Calculated properties

Q: What does r2SCAN+rVV10 give for hexagonal MoTa3S8 (P63/mmc, No. 194) (remark: the magnetic order is undecided)?
A: The largest atom-resolved magnetic moment is 0.23 μ_B, the Js is 0.00 T and the abs(P(EF)) is 0.00 %.

Task: estimate the r2SCAN+U+rVV10 result for monoclinic Ti5Ni3Li4O16 (Cm, No. 8) (remark: the magnetic order is undecided).
Answer: largest atom-resolved magnetic moment 1.64 μ_B, Js 0.17 T and magnetic energy difference ΔE = E_other − EFM (lowest-energy other order) -1 meV per magnetic atom

Q: What does r2SCAN meta-GGA give for tetragonal AlNiTi2 (I4/mmm, No. 139)?
A: The largest atom-resolved magnetic moment is 0.66 μ_B, the Js is 0.00 T, the abs(P(EF)) is 0.00 % and the magnetic energy difference ΔE = E_other − EFM (lowest-energy other order) is -22 meV per magnetic atom.

Q: What does r2SCAN meta-GGA give for tetragonal V5S4 (I4/m, No. 87)?
A: The largest atom-resolved magnetic moment is 1.36 μ_B, the Js is 0.00 T and the abs(P(EF)) is 0.00 %.

Task: estimate the r2SCAN+U result for tetragonal WTiNiO6 (P42nm, No. 102).
Answer: largest atom-resolved magnetic moment 1.69 μ_B, Js 0.00 T and magnetic energy difference ΔE = E_other − EFM (lowest-energy other order) -4 meV per magnetic atom

Q: What does r2SCAN meta-GGA give for hexagonal Nb4YS8 (P63/mmc, No. 194) (remark: the magnetic order is undecided)?
A: The largest atom-resolved magnetic moment is 0.08 μ_B, the Js is 0.02 T, the abs(P(EF)) is 22 % and the magnetic energy difference ΔE = E_other − EFM (lowest-energy other order) is 1.2 meV per magnetic atom.

Task: estimate the r2SCAN meta-GGA result for Ti3Zn (P63/mmc) (remark: the magnetic order is undecided).
Answer: largest atom-resolved magnetic moment 0.66 μ_B, Js 0.18 T, abs(P(EF)) 53 % and magnetic energy difference ΔE = E_other − EFM (lowest-energy other order) 2 meV per magnetic atom

Task: estimate the r2SCANh result for monoclinic CrIn7Cu8Se8S8 (C2, No. 5).
Answer: largest atom-resolved magnetic moment 3.14 μ_B and Js 0.05 T

Q: What does r2SCAN+rVV10 give for tetragonal Ga7In8FeSb16 (I-42m, No. 121)?
A: The largest atom-resolved magnetic moment is 3.45 μ_B, the Js is 0.00 T and the magnetic energy difference ΔE = E_other − EFM (lowest-energy other order) is -43 meV per magnetic atom.

Task: estimate the r2SCAN meta-GGA result for GdNi2Al (P63/mmc).
Answer: largest atom-resolved magnetic moment 7.05 μ_B, Js 0.00 T, abs(P(EF)) 0.00 % and magnetic energy difference ΔE = E_other − EFM (lowest-energy other order) -9 meV per magnetic atom

Experimentally, CsMnF3 (Pm-3m) has an ordered moment of 4.77 μB (for Mn, 10 K, neutron powder diffraction).
Task: estimate the r2SCAN+U result for hexagonal cesium manganese trifluoride.
Answer: largest atom-resolved magnetic moment 4.29 μ_B, Js 0.00 T and magnetic energy difference ΔE = E_other − EFM (lowest-energy other order) -18 meV per magnetic atom

Task: estimate the r2SCAN meta-GGA result for A15 trivanadium silicide (remark: the magnetic order is undecided).
Answer: largest atom-resolved magnetic moment 0.18 μ_B, Js 0.17 T, abs(P(EF)) 32 % and magnetic energy difference ΔE = E_other − EFM (lowest-energy other order) 4 meV per magnetic atom